Calculated properties

According to PBE, rutile GeO2 (space group P42/mnm) has a shear modulus (Hill average) of 122.2 GPa, a Young's modulus (Hill average) of 305.1 GPa, an elastic constant C11 of 257.4 GPa, an elastic constant C12 of 141.8 GPa and an elastic constant C13 of 149.9 GPa. Experiment gives it a shear modulus of 150.9 GPa (rutile, 293 K, Hill average of single-crystal elastic constants, ultrasonic pulse), a Young's modulus of 378 GPa (tetragonal, isotropic average), a C11 of 337.2 GPa (rutile structure, 298 K), a C12 of 188.2 GPa (single crystal, ultrasonics) and a C13 of 187.4 GPa (single crystal, ultrasonics).